Calculated properties

r²SCAN predicts that TiMoC (I-4m2, tetragonal) (remark: without LO-TO splitting) has a top zone-centre optical mode of 755 cm⁻¹.
GGA-PBEsol predicts that BAlN2 (R3m, rhombohedral) (remark: without LO-TO splitting) has a top zone-centre optical mode of 1022 cm⁻¹.
PET-OMAD-S (machine-learned potential) gives alpha-titanium (P63/mmc, hexagonal) (remark: without LO-TO splitting) a top zone-centre optical mode of 228 cm⁻¹.
WC predicts that RbO3F (R3m, rhombohedral) (remark: without LO-TO splitting) has a top zone-centre optical mode of 950 cm⁻¹.
GGA-PBEsol predicts that hieratite (potassium hexafluorosilicate) (remark: without LO-TO splitting) has a top zone-centre optical mode of 724 cm⁻¹. In the lab, K2SiF6 (Fm-3m) shows a highest zone-centre phonon of 722 cm⁻¹ (cubic, powder, infrared and INS).
PET-OMAD-S (machine-learned potential) gives HfFeSi (Pnma, orthorhombic) (remark: without LO-TO splitting) a top zone-centre optical mode of 423 cm⁻¹.
GGA-PBEsol gives rorisite (CaFCl) (P4/nmm) (+1.5% biaxial strain in the (001) plane) (remark: without LO-TO splitting) a top zone-centre optical mode of 332 cm⁻¹.
r²SCAN gives Pt2CuIn (P4/mmm, tetragonal) (on the lattice of Pt2CuAl) (remark: without LO-TO splitting) a top zone-centre optical mode of 255 cm⁻¹.
PET-OMAD-S (machine-learned potential) gives TaNbMo2 (P4/mmm, tetragonal) (remark: without LO-TO splitting) a top zone-centre optical mode of 244 cm⁻¹.
PET-OMat-S (machine-learned potential) gives CdIn2 (Fm-3m) (remark: without LO-TO splitting) a top zone-centre optical mode of 98 cm⁻¹.
PET-OMat-S (machine-learned potential) predicts that YP6 (Pm-3m) (remark: without LO-TO splitting) has a top zone-centre optical mode of 543 cm⁻¹.
GGA-PBEsol predicts that vacancy-ordered double perovskite rubidium hexachlorozirconate (remark: without LO-TO splitting) has a top zone-centre optical mode of 324 cm⁻¹.
GGA-PBEsol gives MoRuRhAl (P4mm, tetragonal) (remark: without LO-TO splitting) a top zone-centre optical mode of 338 cm⁻¹.
r²SCAN predicts that AlB2-type tantalum diboride (P6/mmm, hexagonal) (+1.8% shear strain between [1-100] and [0001]) (remark: without LO-TO splitting) has a top zone-centre optical mode of 806 cm⁻¹.
GGA-PBEsol predicts that zinc blende cadmium sulfide (at 1 GPa) (remark: without LO-TO splitting) has a top zone-centre optical mode of 242 cm⁻¹. As measured, CdS (F-43m) has a highest zone-centre phonon of 246 cm⁻¹ (film, 4.1 nm, 100 K, in situ resonant Raman).
PET-OMAD-S (machine-learned potential) gives 4H-silver (remark: without LO-TO splitting) a top zone-centre optical mode of 176 cm⁻¹.